Computed values

Compound & Symmetry & Case & Functional & Remark & Result & experiment \\
\hline
hcp Pd & P63/mmc & +2% biaxial strain in the (10-10) plane & PBE & - & density of states within about 0.2 eV of the Fermi energy 2.278 states/eV per atom; average Fermi velocity 2.521 10⁵ m/s; energy difference ΔE with respect to the unstrained lattice 5.811 meV per atom; average in-plane stress (σ$_{xx}$ + σ$_{yy}$)/2 (tensile > 0) 3.628 GPa & - \\
Ga$_{2}$S$_{2}$Te & I4/mmm, no. 139 & - & PET-MAD-S 1.6 (machine-learned potential) & - & lowest zone-centre optic mode frequency (negative when imaginary) 46.22 cm^-1 & - \\
PbSi$_{7}$C$_{8}$ & P3m1, no. 156 & - & B3LYP & - & theoretical lowest direct bandgap 2.162 eV & - \\
NbPtS$_{4}$ & C2/m, no. 12 & - & PBE+D3(BJ) & - & mean atomic volume 19 Å³/atom & - \\
Fe5Ni3 & C222 & +2% biaxial strain in the (001) plane & LDA & - & density of states within about 0.2 eV of the Fermi energy 0.848 states/eV per atom; spin polarisation in the vicinity of the Fermi level -62.45 %; maximum local spin moment 2.718 μB & - \\
Ga$_{4}$PAs$_{2}$Sb & R3m, no. 160 & +3% biaxial strain in (0001), no Poisson relaxation & PET-OMAD-S (machine-learned potential) & - & energy difference ΔE with respect to the unstrained lattice 18.17 meV per atom; average in-plane stress (σ$_{xx}$ + σ$_{yy}$)/2 (tensile > 0) 3.861 GPa & - \\
SnCuO$_{2}$ & Pm, no. 6 & pressure: 1.5 GPa & LDA & - & density of states within about 0.2 eV of the Fermi energy 0.287 states/eV per atom; average Fermi velocity 3.666 10⁵ m/s & - \\
Hf$_{2}$RuVO$_{8}$ & Cmm2, no. 35 & - & PBEsol & - & density ρ 7.901 g/cc; average nearest-neighbor distance ⟨d$_{NN}$⟩ 1.941 Å; lattice parameter along the a axis 6.612 Å; unit-cell edge length b 6.676 Å; c-axis lattice parameter 6.065 Å; Ru-site bond length averaged over the 6 nearest neighbours 1.999 Å & - \\
germanium monosulfide & Cmcm, no. 63 & - & PBE & - & theoretical band gap 0.4 eV & GeS (orthorhombic): band gap 1.6 eV (indirect) \\
MgScGe$_{2}$ & Amm2, no. 38 & biaxial ε$_{∥}$ = +0.8%, (001) plane & PBEsol & - & theoretical band gap 0.0 eV & - \\
RuMnAl$_{2}$ & P4/mmm, no. 123 & - & SevenNet-0 (machine-learned potential) & without LO-TO splitting & highest Γ-point phonon frequency 267 cm^-1 & - \\
Ga2TeSe & P-6m2 & -3% uniaxial strain along [1-100] & MACE-MPA-0+D3(BJ) (machine-learned potential) & - & mean atomic volume 27 Å³/atom & - \\
Zr$_{3}$Si$_{3}$N$_{8}$ & R3, no. 146 & - & PET-OMAD-S (machine-learned potential) & - & lowest zone-centre optic mode frequency (negative when imaginary) 85.08 cm^-1 & - \\
SrRuO3 & Imma & - & PBE & - & lattice parameter along the a axis 5.567 Å; unit-cell edge length b 7.877 Å; c-axis lattice parameter 5.661 Å; density ρ 6.333 g/cc; average nearest-neighbor distance ⟨d$_{NN}$⟩ 2.100 Å & SrRuO3 (orthorhombic, Pnma): density 6.484 g/cm³ \\
ReMo$_{2}$S$_{3}$Se$_{3}$ & - & nanosheet, -1% biaxial strain in its plane & PW91 & doubtful & E$_{vac}$ − E$_{F}$ 4.0 eV & - \\
GeSi$_{3}$C$_{3}$Sn & C2, no. 5 & biaxial ε$_{∥}$ = +3%, (001) plane & PBEsol & - & distance from Sn to its farthest first-shell neighbor 2.517 Å; strain along the (001) plane normal -1.864 % & - \\
Sb$_{2}$RuCoO$_{6}$ & P4mm, no. 99 & - & r²SCAN & - & theoretical band gap 0.0 eV & - \\
VPtS$_{2}$Se$_{2}$ & P$\bar{3}$m1, no. 164 & biaxial ε$_{∥}$ = -0.8%, (0001) plane & PBE+D3(BJ) & - & strain along the (0001) plane normal 1.314 % & - \\
tungsten mononitride & P6$_{3}$mc, no. 186 & shear strain of +3% between the [0001] and [1$\bar{1}$00] directions & PBE & - & theoretical band gap 0.0 eV & - \\
ZrSnO$_{4}$ & Cmmm, no. 65 & biaxial ε$_{∥}$ = -3%, (010) plane & PBE & - & lowest zone-centre optic mode frequency (negative when imaginary) 72.02 cm^-1 & - \\
Al$_{2}$SeS & - & two-dimensional crystal & PBEsol & - & lowest zone-centre optic mode frequency (negative when imaginary) 70.00 cm^-1 & - \\
SiGe & P6$_{3}$/mmc, no. 194 & - & r²SCAN & - & density of states within about 0.2 eV of the Fermi energy 0.324 states/eV per atom; average Fermi velocity 12.21 10⁵ m/s; energy relative to the I$\bar{4}$m2 phase 445.2 meV per atom & - \\
fluorite-type PtGa2 & Fm-3m & - & PBE & - & mean atomic volume 18 Å³/atom & volume 17.21 Å³/atom (diffraction) \\
Al$_{5}$P$_{2}$As$_{3}$ & Cm, no. 8 & - & PBEsol & - & heat of formation -0.5 eV per atom & - \\